Calculated properties

A (001)-oriented surface of C49 titanium disilicide (slab thickness = 9.0 Å) was studied in rVV10, where its WF equals 4.64 eV. Measurements on TiSi2 (Fddd) find a work function of 3.95 eV.
The (001) surface of bcc Fe (space group Im-3m) (11.2 Å film) was studied in AM05, where its WF equals 3.52 eV. Experiment gives it a work function of 4.67 eV ((001) face).
Within DFT (r2SCAN), a (001)-oriented surface of pyrite copper disulphide (slab thickness = 8.6 Å) is found to have a WF of 5.29 eV.
The (010) surface of ZrTiSi2 (space group Pmc21) (5.2 Å film) was studied in DFT (PBE), where its WF equals 3.92 eV.